DFT results

Crystal, Space group, System, Theory, Remark, Result, expt.
Cu3AuZn4, P4/mmm, -, r2SCAN+SOC, -, density of states within about 0.2 eV of the Fermi level 0.242 states/eV per atom, -
Y2RuCo3, R-3m, with the lattice vectors of Sc2RuCo3, PBEsol+SOC, -, "density of states within about 0.2 eV of the Fermi level 1.147 states/eV per atom; largest spin moment on one atom 0.493 μB; largest orbital moment on one atom, in size 0.038 μB", -
TiMo5Ge2, P-4m2, -, r2SCAN+SOC, -, density of states within about 0.2 eV of the Fermi level 0.447 states/eV per atom, -
HfAlC2, P4/mmm, [001] axis strained uniaxially by +1.2%, GGA-PBEsol, -, "density of states within about 0.2 eV of the Fermi level 0.595 states/eV per atom; mean Fermi velocity 4.423 10⁵ m/s; energy relative to the unstrained cell 1.334 meV/atom; uniaxial stress, positive in tension 3.514 GPa", -
Cu5In, C2/m, biaxially strained by -3% in the (001) plane, GGA-PBEsol, -, "density of states within about 0.2 eV of the Fermi level 0.308 states/eV per atom; mean in-plane stress, positive in tension -8.956 GPa", -
SnSi3CGe3, P3m1, -, sX-LDA, -, density of states within about 0.2 eV of the Fermi level 0.034 states/eV per atom, -
Ba4ZnAl, P4/mmm, -, DFT-LDA, doubtful, density of states within about 0.2 eV of the Fermi level 0.869 states/eV per atom, -
CuAgSn, R-3m, -, HSE06 hybrid DFT, -, density of states within about 0.2 eV of the Fermi level 0.227 states/eV per atom, -
Rh3PdGa2, P-3m1, -, MN15-L, -, density of states within about 0.2 eV of the Fermi level 0.632 states/eV per atom, -
Sc4SbS4, I4/m, on the lattice of Sc4AsS4, SCAN, -, density of states within about 0.2 eV of the Fermi level 0.257 states/eV per atom, -
InGaPSb, P3m1, -, MGGAC, -, density of states within about 0.2 eV of the Fermi level 0.062 states/eV per atom, -
FeAl, Imma, at 6 GPa, GGA-PBEsol, -, density of states within about 0.2 eV of the Fermi level 0.791 states/eV per atom; mean Fermi velocity 1.785 10⁵ m/s; largest spin moment on one atom 0.000 μB, FeAl (Pm-3m) at ambient pressure: ordered moment = 0 μB (for Fe)
LaTi3, Cmmm, with the lattice vectors of LaSc3, HSE06 hybrid DFT, -, density of states within about 0.2 eV of the Fermi level 0.896 states/eV per atom; spin polarisation near the Fermi level -2.09 %; largest spin moment on one atom 1.853 μB, -
CoPt, R-3m, with the lattice vectors of RhPt, PBEsol+SOC, -, "density of states within about 0.2 eV of the Fermi level 1.106 states/eV per atom; largest spin moment on one atom 1.881 μB; largest orbital moment on one atom, in size 0.109 μB", "unstrained CoPt (P4/mmm): ordered moment = 1.7 μB (powder, for Co, neutron diffraction)"
L12 Pt3Al, -, [111] axis strained uniaxially by -2.25%, LDA (VWN)+SOC, -, density of states within about 0.2 eV of the Fermi level 0.634 states/eV per atom; mean Fermi velocity 3.583 10⁵ m/s, -
LiAg3, Pm-3m, -, HSE06 hybrid DFT, doubtful, density of states within about 0.2 eV of the Fermi level 0.299 states/eV per atom; mean Fermi velocity 10.87 10⁵ m/s, -
LaCuGa6, P4/mmm, with the lattice vectors of LaAgGa6, GGA-PBEsol, -, density of states within about 0.2 eV of the Fermi level 0.246 states/eV per atom, -
WRh2Al, I4/mmm, with the lattice vectors of TaRh2Al, GGA-PBEsol, -, "density of states within about 0.2 eV of the Fermi level 0.953 states/eV per atom; mean Fermi velocity 2.813 10⁵ m/s; Drude plasma energy (mean over directions) 4.440 eV; Drude plasma energy (in the basal plane) 4.592 eV; Drude plasma energy (along c) 4.120 eV; resistivity times mean free path, ρλ (mean over directions) 8.534 10⁻¹⁶ Ω m²", -
MgTiIrPt, I-4m2, -, DFT-LDA, -, density of states within about 0.2 eV of the Fermi level 0.307 states/eV per atom; mean Fermi velocity 6.067 10⁵ m/s, -
La3AlO, Pm-3m, strained +1.12% in shear between [110] and [001], HSE06 hybrid DFT, -, density of states within about 0.2 eV of the Fermi level 0.453 states/eV per atom; energy relative to the unstrained cell 0.326 meV/atom; shear stress 0.403 GPa, -
Hg2SnPbAs4, I-42m, -, r2SCAN+SOC, -, density of states within about 0.2 eV of the Fermi level 0.126 states/eV per atom, -
Nb4CuIn, I422, -, SCAN+rVV10, -, density of states within about 0.2 eV of the Fermi level 0.779 states/eV per atom, -
Ag2HgSiSe3Te, Cm, "+1.5% biaxial strain in the (001) plane, other dimensions held", GGA-PBEsol, -, "density of states within about 0.2 eV of the Fermi level 0.074 states/eV per atom; energy relative to the unstrained cell 3.721 meV/atom; mean in-plane stress, positive in tension 1.478 GPa", -
Zr2Ru3GeSi3, Amm2, -, r2SCAN meta-GGA, -, density of states within about 0.2 eV of the Fermi level 0.421 states/eV per atom, -